{"formula": "BaNbP₂O₈", "sg": "No. 164", "xc": "SevenNet-0 (machine-learned potential)", "remark": "without LO-TO splitting", "highest zone-center phonon frequency [cm⁻¹]": 1070}
{"formula": "Cs₂CdSnTeSe₃", "sg": "No. 36", "xc": "HSE", "density [g/cm³]": 4.929, "mean distance to the nearest neighbour [Å]": 2.876, "lattice constant a [Å]": 12.76, "lattice constant b [Å]": 12.46, "lattice constant c [Å]": 7.307}
{"formula": "Ag-Sn compound AgSn", "sg": "No. 63", "xc": "r²SCAN", "lattice constant a [Å]": 3.671, "lattice constant b [Å]": 10.66, "lattice constant c [Å]": 4.524, "density [g/cm³]": 8.498, "mean distance to the nearest neighbour [Å]": 2.892}
{"formula": "Y₂S₂Te", "sg": "No. 139", "xc": "GGA-PBEsol", "mean electron effective mass [electron masses]": 0.23}
{"formula": "Rb₂CuBrCl₂I", "sg": "No. 38", "xc": "GGA-PBEsol", "remark": "not the ground state", "calculated band gap [eV]": 0.00}
{"formula": "BaCrF6", "sg": "R-3m", "case": "no spin", "xc": "r²SCAN", "density of states within about 0.4 eV of the Fermi level [states/eV per atom]": 1.036, "energy relative to the ferromagnetic start [meV per Cr atom]": 1554}
{"formula": "Ru-Ni-Cu compound RuNi₃Cu₄", "sg": "No. 35", "xc": "HISS", "remark": "doubtful", "volume [Å³ per atom]": 12.4}
{"formula": "calcium copper telluride CaCu₂Te₂", "sg": "No. 164", "xc": "LDA", "calculated band gap [eV]": 0.99}
{"formula": "magnesium mercury telluride MgHgTe₂", "sg": "No. 15", "xc": "HSE", "remark": "doubtful: it includes the strain energy of another functional's geometry", "formation energy [eV per atom]": -0.56}
{"formula": "copper aluminum indium oxide Cu₂AlInO₄", "sg": "No. 166", "case": "keeping the Cu₂InGaO₄ lattice", "xc": "CAM-B3LYP", "calculated smallest direct gap [eV]": 6.230}
{"formula": "cubic InN", "xc": "GFN1-xTB (tight binding)", "volume [Å³ per atom]": 17.4, "measured": "InN (P63mc): volume = 15.39 Å³/atom (diffraction)"}
{"formula": "Ga₆NP₅", "sg": "No. 156", "xc": "PET-OMat-S (machine-learned potential)", "elastic constant C44 [GPa]": 43.80, "Poisson's ratio (Hill average)": 0.251, "Vickers hardness (empirical estimate) [GPa]": 7.247, "longitudinal speed of sound in a polycrystal [km/s]": 5.865, "transverse speed of sound in a polycrystal [km/s]": 3.380, "elastic Debye temperature [K]": 416.2}
{"formula": "alpha-quartz SiO₂", "xc": "GGA-PBEsol", "median energy of the optical transitions [eV]": 12.79}
{"formula": "Hg-In compound Hg₇In", "sg": "No. 225", "xc": "HSE", "calculated band gap [eV]": 0.00}
{"formula": "potassium cadmium tin iodide K₂CdSnI₆", "sg": "No. 146", "xc": "r²SCANh", "calculated band gap [eV]": 1.98}
{"formula": "GeFBr", "sg": "No. 11", "xc": "rVV10", "volume [Å³ per atom]": 23.0}
{"formula": "cesium thallium magnesium antimonide CsTlMg₂Sb₂", "sg": "No. 164", "xc": "GGA-PBEsol", "density [g/cm³]": 5.351, "mean distance to the nearest neighbour [Å]": 3.152, "lattice constant a [Å]": 5.002, "lattice constant c [Å]": 9.014, "mean distance from the Mg site to its 3 nearest neighbours [Å]": 2.975}
{"formula": "hafnium scandium copper silicide HfScCu₂Si₂", "sg": "No. 11", "case": "biaxial ε∥ = -2.4%, (100) plane", "xc": "r²SCAN", "density of states within about 0.4 eV of the Fermi level [states/eV per atom]": 0.413, "mean in-plane stress, positive in tension [GPa]": -7.891}
{"formula": "calcium ruthenium copper oxide Ca₂RuCuO₆", "sg": "No. 146", "case": "keeping the Ca₂RuAgO₆ lattice", "xc": "r²SCAN", "remark": "doubtful", "largest spin moment on one atom [μB]": 1.359}
{"formula": "indium aluminum phosphide In₅AlP₆", "sg": "No. 6", "xc": "GGA-PBEsol", "mean electron effective mass [electron masses]": 0.08}
{"formula": "lead hafnium titanium oxide Pb₃HfTi₂O₉", "sg": "No. 6", "xc": "revTPSS", "remark": "doubtful", "hole mass (harmonic mean over directions) [m_e]": 0.502}
{"formula": "barium iridium platinum sulfide BaIrPtS₆", "sg": "No. 149", "xc": "r²SCAN", "volume [Å³ per atom]": 25.3}
{"formula": "GaIn₄As₂Sb₃", "sg": "No. 119", "case": "under uniaxial strain of +2% in the [100] direction", "xc": "vdW-DF2", "volume [Å³ per atom]": 35.9}
{"formula": "Zn-Ga-Al compound Zn₂GaAl", "sg": "No. 12", "case": "biaxial ε∥ = +2.4%, (001) plane", "xc": "r²SCAN", "volume [Å³ per atom]": 15.7}